Within PET-MAD-S 1.6+D3(BJ) (machine-learned potential), HgGaTeI (space group P3m1) is found to have an average volume per atom of 33.0 Å3/atom.
Within HSE06, Au2CdGeTe4 (space group I-4) is found to have an average volume per atom of 31.6 Å3/atom.
Within r2SCAN, HfTiTaN3 (space group I4mm) is found to have an average volume per atom of 10.7 Å3/atom.
Within PBEsol, Cu2HgSnTeSe3 (space group Cm) is found to have an average volume per atom of 25.4 Å3/atom.
ordered MgIn0.75Ga0.25 (space group P4/mmm) was studied in r2SCAN, where its average volume per atom equals 21.7 Å3/atom.
Mo6B3C (space group Amm2) was studied in LDA, where its average volume per atom equals 10.8 Å3/atom.
Within PBEsol, NaLiSeO4 (space group I-4) is found to have an average volume per atom of 15.0 Å3/atom.
In6PAs4Sb (space group P3m1) was studied in GFN1-xTB (tight binding), where its average volume per atom equals 28.8 Å3/atom.
SeO2 (space group P42/mbc) (-2% biaxial strain in the (001) plane) was studied in r2SCAN+D3(BJ), where its average volume per atom equals 14.1 Å3/atom. As measured, unstrained SeO2 (P42/mbc) has a volume of 14.58 Å³/atom (139 K, diffraction).
Within LDA, BaSbAsO6 (space group P312) is found to have an average volume per atom of 14.2 Å3/atom.
FeNiCo2Ge8 (space group Immm) was studied in PBEsol, where its average volume per atom equals 16.4 Å3/atom.
Ta2Ni4Al3Ga3 (space group I4/mmm) was studied in r2SCAN, where its average volume per atom equals 13.3 Å3/atom.
ordered Sn0.25Si0.75 (space group Cm) was studied in LDA, where its average volume per atom equals 22.5 Å3/atom.
KClF (space group I4/mmm) was studied in r2SCAN+rVV10, where its average volume per atom equals 21.2 Å3/atom.
HfMoCN (space group Pmn2_1) was studied in BEEF-vdW, where its average volume per atom equals 11.6 Å3/atom.
PdNi2AgSn2 (space group Cmmm) was studied in PBEsol, where its average volume per atom equals 17.5 Å3/atom.
Rb2AsF5 (space group I4mm) was studied in LDA, where its average volume per atom equals 17.4 Å3/atom.
GeSi2 (space group I-4m2) was studied in GFN1-xTB (tight binding), where its average volume per atom equals 22.7 Å3/atom.
Within PBEsol, CoPdNi2N (space group P4/mmm) is found to have an average volume per atom of 10.5 Å3/atom.
Sc6SiGeC2 (space group Fm-3m) (+0.8% biaxial strain in the (001) plane) was studied in PBEsol, where its average volume per atom equals 17.1 Å3/atom.
WPtMo2S8 (space group P-6m2) was studied in GFN1-xTB (tight binding) (remark: doubtful: it relaxed to a cell whose proportions differ from the given one's by over 8%), where its average volume per atom equals 17.2 Å3/atom.
Ca3Sn2PbTe6 (space group C2/m) was studied in HSE06, where its average volume per atom equals 32.8 Å3/atom.
Within optB88-vdW, Pb2Ge7Si3 (space group P3m1) is found to have an average volume per atom of 26.1 Å3/atom.
Ni2AuZn3 (space group P4/mmm) was studied in MACE-MPA-0 (machine-learned potential) (remark: doubtful: it relaxed to a cell whose proportions differ from the given one's by over 8%), where its average volume per atom equals 13.5 Å3/atom.